Within PET-MAD-S 1.6 (machine-learned potential), Nb₄CN₂ (I4/mmm) is found to have an average volume per atom of 12.3 Å^3/atom.
Al₃P₂Sb (I4̄m2) (at the lattice parameters of Ga₃P₂Sb) was studied in DFT (PBEsol) (remark: doubtful), where its reciprocal of the direction-averaged inverse hole effective mass equals 0.276 m0.
Within AM05, antifluorite Li2S (Fm-3m) (+2.4% biaxial strain in the (111) plane) is found to have a reciprocal of the direction-averaged inverse hole effective mass of 0.745 m0, an E_strained − E_unstrained of 4.871 meV per atom and an average in-plane normal stress (+ tensile, − compressive) of 2.024 GPa.
AlBPSb (P3m1) (P = 6 GPa) was studied in PET-MAD-S 1.6 (machine-learned potential), where its average volume per atom equals 18.4 Å^3/atom.
BaAg₂As₂ (I4/mmm) (at the lattice parameters of BaPd₂As₂) was studied in DFT (PBEsol), where its average nearest-neighbor distance equals 2.704 Å and its ⟨dNN⟩ (Ag site, 4-fold coordination) equals 2.612 Å.
Within r2SCAN meta-GGA, SnO2 (Cc) is found to have an average volume per atom of 22.3 Å^3/atom. In the lab, SnO2 (P42/mnm) shows a volume of 11.92 Å³/atom (diffraction).
cubic Li₃Sb was studied in DFT (PBEsol), where its average volume per atom equals 17.1 Å^3/atom. Measurements on it find a volume of 17.75 Å³/atom (diffraction).
GaAlP₂ (P4̄m2) (biaxially strained by +2% in the (001) plane) was studied in DFT (PBEsol), where its electron band mass equals 0.29 m0.